KRbPo (I4̄m2, #119) was studied in r²SCAN+D3(BJ)-ATM, where its V/N equals 51.1 Å3/atom.

Cd₃HgSeTe₃ (R3m, #160) was studied in DFT-r2SCAN, where its V/N equals 33.8 Å3/atom.

Within DFT-r2SCAN, Mo₂N (R3̄m, #166) is found to have a V/N of 12.0 Å3/atom. Experimentally, Mo2N (I41/amd) has a volume of 11.76 Å³/atom (diffraction).

Ag₄AlCa (F4̄3m, #216) was studied in MACE-MPA-0 (machine-learned potential), where its V/N equals 20.7 Å3/atom.